Computed values

| formula | symmetry | system | method | result | expt. |
|---|---|---|---|---|---|
| lead aluminum tantalum oxide Pb2AlTaO6 | R-3, rhombohedral | - | rev-vdW-DF2 | calculated minimum direct band gap 3.207 eV | - |
| cesium uranium oxide Cs2U2O7 | C2/m, monoclinic | +2.25% biaxial strain parallel to (001) | HSE | calculated minimum direct band gap 3.546 eV | - |
| LiAgB2S4 | I-4, tetragonal | +1.12% [110]/[001] shear strain | TPSSh | calculated minimum direct band gap 3.247 eV | - |
| YAlCO | R-3m, rhombohedral | uniaxial [11-20] strain of -2.4% | MS0 | calculated minimum direct band gap 1.393 eV | - |
| Sc2S3 | Fddd | +2.4% biaxial strain in the (001) plane | HSE | calculated minimum direct band gap 2.045 eV; directionally averaged hole effective mass (harmonic mean) 0.436 m_e; strain energy per atom 9.347 meV atom⁻¹; mean biaxial stress (tension positive) 2.819 GPa | Sc2S3 (Fddd): optical gap 2.53 eV (at an unstated temperature, by diffuse reflectance, on a powder) |
| scandium gallium magnesium oxide ScGaMgO4 | R3m, rhombohedral | - | GGA-PBEsol | calculated minimum direct band gap 3.278 eV | - |
| SbS2 | C2/m, monoclinic | initial structure: C2 | HSE06+D3(BJ) | calculated minimum direct band gap 2.086 eV | - |
| silver copper sulfide Ag3CuS2 | I41/a, tetragonal | - | HSE | calculated minimum direct band gap 2.032 eV; median of the optical transition energies 4.977 eV | Ag3CuS2 (room-temperature tetragonal, I41/amd): band gap 1.05 eV (powder, 300 K, diffuse reflectance) |
| Cd3GeS3Te | Amm2, orthorhombic | - | HSE | calculated minimum direct band gap 2.067 eV; directionally averaged hole effective mass (harmonic mean) 0.656 m_e | - |
| barium zinc oxide Ba2ZnO3 | Immm, orthorhombic | uniaxial [100] strain of +1% | HSE | calculated minimum direct band gap 2.146 eV; directionally averaged hole effective mass (harmonic mean) 1.515 m_e; strain energy per atom 0.459 meV atom⁻¹; σ (uniaxial, tension positive) 0.961 GPa | - |
| magnesium platinum oxide Mg2PtO4 | Cmmm, orthorhombic | - | HSE | calculated minimum direct band gap 3.672 eV | - |
| GaAs5Se6Te3 | P3m1 | - | r2SCAN+D3(BJ) | calculated minimum direct band gap 0.587 eV | - |
| C3H5AuFN | P21/m | - | HSE06+D3 | calculated minimum direct band gap 5.218 eV | - |
| α-HgS | - | under 0.5 GPa | DD-r2SCANH | calculated minimum direct band gap 2.583 eV | HgS (P3121) at ambient pressure: band gap 2.0 eV (red form) |
| CsHBr2 | I4/mcm | +0.75% shear strain between [110] and [001] | DD-r2SCANH | calculated minimum direct band gap 7.340 eV | - |
| Zn2Cd3S3Se2 | Imm2, orthorhombic | - | HSE | calculated minimum direct band gap 1.966 eV | - |
| ZrTiSe2H2Br2 | R3m, rhombohedral | -2.25% biaxial strain parallel to (0001) | evGW0@PBEsol | calculated minimum direct band gap 3.009 eV | - |
| CH4N2O | Pnma, orthorhombic | - | HSE06+D3 | calculated minimum direct band gap 6.897 eV | - |
| Li10GeP2S12 | P42mc, tetragonal | - | HSE | calculated minimum direct band gap 3.271 eV; directionally averaged hole effective mass (harmonic mean) 2.558 m_e | - |
| barium zinc molybdenum oxide Ba2ZnMoO6 | Fm-3m, cubic | - | GGA-PBEsol | calculated minimum direct band gap 2.355 eV | - |
| barium lanthanum oxide Ba2La2O5 | P21/c, monoclinic | +1.5% biaxial strain parallel to (001) | PBE0 | calculated minimum direct band gap 6.005 eV | - |
| PbZn2Se2Te | P3m1, trigonal | - | HSE | calculated minimum direct band gap 1.449 eV; directionally averaged hole effective mass (harmonic mean) 0.461 m_e | - |
| calcium palladium oxide CaPdO3 | P63mc, hexagonal | - | GW (G0W0 from r2SCAN) | calculated minimum direct band gap 3.592 eV | - |
| Pb4Sn3S6Se | Cm, monoclinic | uniaxial [010] strain of -1% | HSE | calculated minimum direct band gap 0.413 eV; strain energy per atom 0.437 meV atom⁻¹; σ (uniaxial, tension positive) -0.587 GPa | - |
| lead hafnium sulfide PbHfS3 | R3c, rhombohedral | -1.6% biaxial strain parallel to (0001) | HSE | calculated minimum direct band gap 1.983 eV; directionally averaged hole effective mass (harmonic mean) 0.618 m_e; strain energy per atom 5.717 meV atom⁻¹; mean biaxial stress (tension positive) -2.354 GPa | - |
| AlGa3S4Br4 | Cm | on the lattice of AlGa3S4I4 | GW (G0W0 from r2SCAN) | calculated minimum direct band gap 4.753 eV | - |
| lead strontium titanium oxide PbSrTi2O6 | I-42m, tetragonal | under 4 GPa | rMS-RPBEl | calculated minimum direct band gap 2.270 eV | - |
| C2H3AuClN | P21/m | - | GW (G0W0 from r2SCAN) | calculated minimum direct band gap 5.958 eV | - |
| molybdenum sulfide MoS2 | P-6m2, hexagonal | +3% biaxial strain parallel to (0001) | LDA | calculated minimum direct band gap 1.431 eV | - |
| Ge4STe3 | R3m, rhombohedral | - | r²SCAN | calculated minimum direct band gap 0.376 eV | - |
| yttrium aluminum chloride YAlCl6 | C2, monoclinic | -1% biaxial strain parallel to (001) | r2SCAN+rVV10 | calculated minimum direct band gap 5.178 eV | - |
| C5FeTe5 | C2/c, monoclinic | - | LDA | calculated minimum direct band gap 0.687 eV | - |